DFT results

With r²SCAN, we obtain for ZrGeTe4 in No. 36 a computed lowest direct bandgap of 0.706 eV.
In the lab, GaTe0.5Se0.5 (alloy, monoclinic, C2/m) shows a band gap of 1.8 eV (nanostructure, photoluminescence). With HSE06@PBE, we obtain for an atomically thin sheet of Ga2TeSe in No. 156 (1 ML) a computed energy gap of 1.92 eV.
With HSE06, we obtain for a sheet of ZrTiSeS5 in Pm (2 layers) (remark: doubtful: the run may have ended in a false, metastable or unconverged electronic or spin state) an ionisation energy of 6.42 eV.
Calculations on a neutral Mg interstitial in MgCd3S4 in Amm2 (32-atom cell, from the pure elements) with PET-OMAD-S (machine-learned potential) yield a defect formation energy of 1.48 eV.
In the lab, CdGa2Se4 (I-4) shows a band gap of 2.43 eV. Calculations on cadmium selenogallate in No. 5 with HSE06 yield a computed energy gap of 2.42 eV.
Calculations on neutral Fe_Si in Fe4Si3Ge in No. 146 (32-atom simulation cell) with PBEsol (remark: doubtful: the moment doesn't fit the electron count, so bands are partly filled on this k-mesh) yield a total spin moment per cell of 4.159 μ_B and a largest local spin magnetic moment μ_spin of 2.143 μ_B.
Calculations on the (10-10) W2AlN surface in No. 194 (4.9 Å thick film) with r²SCAN yield a workfunction of 4.53 eV.
Calculations on Al3InSb4 in No. 215 with GW (G₀W₀@PBEsol) yield a computed energy gap of 1.31 eV.